Computed values

Q: What does PET-OMat-S (machine-learned potential) give for Zr4Al2CN (P-3m1)?
A: The c44 is 87.85 GPa, the VRH Poisson's ratio is 0.226, the longitudinal wave speed cL in a polycrystal is 6.564 km s⁻¹, the polycrystalline transverse sound velocity is 3.906 km s⁻¹ and the Debye characteristic temperature from elastic data is 500.9 K.

Task: estimate the PET-OMat-S (machine-learned potential) result for ZrSiC2 (P3m1).
Answer: atomic volume 13.5 Å^3/atom

Q: What does PW91 give for the Co-Cu-Ag compound Co₂CuAg (P3m1, no. 156) (remark: doubtful)?
A: The spin polarization near the Fermi level is -47.23 %.

Q: What does DFT-PBE give for zinc metavanadate (C2, no. 5) (+2.25% biaxial strain in the (001) plane) (remark: doubtful: the k-points may have missed a band edge, or a crossing of bands)?
A: The electron effective mass m* is 4.27 m_0.

Q: What does DFT-PBEsol give for antiperovskite La₃AlN (Pm-3m, no. 221)?
A: The D(E) averaged from about 0.2 eV below to about 0.2 eV above EF is 0.522 states/eV per atom.

Task: estimate the PBE0@PBE result for ordered Hf₀.₅Zr₀.₅SiO₄ (I-4m2, no. 119) (+1.6% biaxial strain in the (001) plane).
Answer: computed energy gap 7.46 eV

Task: estimate the DFT-r2SCAN result for B27 titanium monosilicide (+3% uniaxial strain along [010], other dimensions held).
Answer: E_strained − E_unstrained 11.47 meV/atom and longitudinal stress in uniaxial tension (+) or compression (−) 8.049 GPa

Q: What does DFT-r2SCAN give for lanthanum hexaboride (Pm-3m, no. 221) (-3% biaxial strain in the (111) plane, other dimensions held)?
A: The D(E) averaged from about 0.2 eV below to about 0.2 eV above EF is 0.120 states/eV per atom, the E_strained − E_unstrained is 26.84 meV/atom and the average in-plane stress (σxx + σyy)/2 (tensile > 0) is -14.64 GPa.

Task: estimate the r2SCAN+rVV10 result for the tin tungsten oxide SnWO₅ (I4mm, no. 107).
Answer: enthalpy of formation -1.86 eV atom⁻¹

Q: What does optB88-vdW give for ordered Sn₀.₅Ge₀.₅O (P4/nmm, no. 129) (+2% uniaxial strain along [110])?
A: The E_strained − E_unstrained is 3.656 meV/atom and the longitudinal stress in uniaxial tension (+) or compression (−) is 3.286 GPa.

Q: What does DFT-PBE give for the calcium magnesium hydride CaMgH₄ (P4/mmm, no. 123)?
A: The atomic volume is 11.0 Å^3/atom.

Task: estimate the DFT-r2SCAN result for the Ta-Cu-Al compound TaCuAl (Amm2, no. 38) (at 4 GPa).
Answer: a-axis lattice constant 7.974 Å, cell length b 4.996 Å, lattice constant c 8.467 Å, ρ 10.69 g/cc, avg. NN distance rNN 2.537 Å and shortest Ta nearest-neighbour distance 2.828 Å

Task: estimate the PET-OMAD-S (machine-learned potential) result for ordered Sn₀.₈₇₅Si₀.₁₂₅ (P3m1, no. 156) (-0.75% biaxial strain in the (10-10) plane).
Answer: atomic volume 32.4 Å^3/atom

Q: What does PW91 give for the potassium copper chromium sulfide K₄CuCrS₄ (I222, no. 23)?
A: The net spin moment is 0.30 μB per atom.

Q: What does PBE+D3(BJ) give for CaZrO₂I₂ (P4mm, no. 99) (at 0.5 GPa)?
A: The atomic volume is 21.6 Å^3/atom.

Q: What does DFT (LDA) give for aluminum nitride (Fm-3m, no. 225) (remark: without LO-TO splitting)?
A: The top zone-centre optical mode is 478 cm^-1.
In the lab, AlN (F-43m) shows a highest zone-centre phonon of 646 cm⁻¹ (film, infrared spectroscopic ellipsometry).

Task: estimate the DFT (LDA) result for ordered Sb₂.₅PAs₂.₅Al (R3m, no. 160).
Answer: D(E) averaged from about 0.4 eV below to about 0.4 eV above EF 0.286 states/eV per atom

Task: estimate the PBE0@PBE result for the magnesium silver chloride MgAg₆Cl₈ (Fm-3m, no. 225) (+0.8% biaxial strain in the (110) plane).
Answer: computed energy gap 3.36 eV

Q: What does DFT-PBEsol give for ordered Mg₀.₅Zn₀.₅O (P3m1, no. 156) (on the lattice of CdZnO2)?
A: The electron effective mass m* is 0.21 m_0.

Q: What does DFT-PBEsol give for the barium strontium tin oxide Ba₂SrSn₃O₉ (P4/mmm, no. 123)?
A: The enthalpy of formation is -2.33 eV atom⁻¹.

Q: What does DFT (LDA) give for LaTiO3 (R-3c)?
A: The D(E) averaged from about 0.2 eV below to about 0.2 eV above EF is 0.451 states/eV per atom.

Q: What does PBE0 give for wurtzite indium antimonide (remark: doubtful: differences from other cells or methods may come from unequal k-meshes, smearings or other settings)?
A: The computed energy gap is 1.36 eV.
Measurements on InSb (cubic, F-43m) find a band gap of 0.18 eV (300 K).

Q: What does DFT-r2SCAN give for hafnium silicate (C2/m, no. 12)?
A: The atomic volume is 11.1 Å^3/atom.
When HfSiO4 (I41/amd) is measured, the volume is 10.73 Å³/atom (diffraction).

Q: What does MACE-MPA-0 (machine-learned potential) give for WSiGeO₆ (P2, no. 3) (remark: doubtful: it relaxed to a cell whose proportions differ from the given one's by over 8%)?
A: The atomic volume is 17.5 Å^3/atom.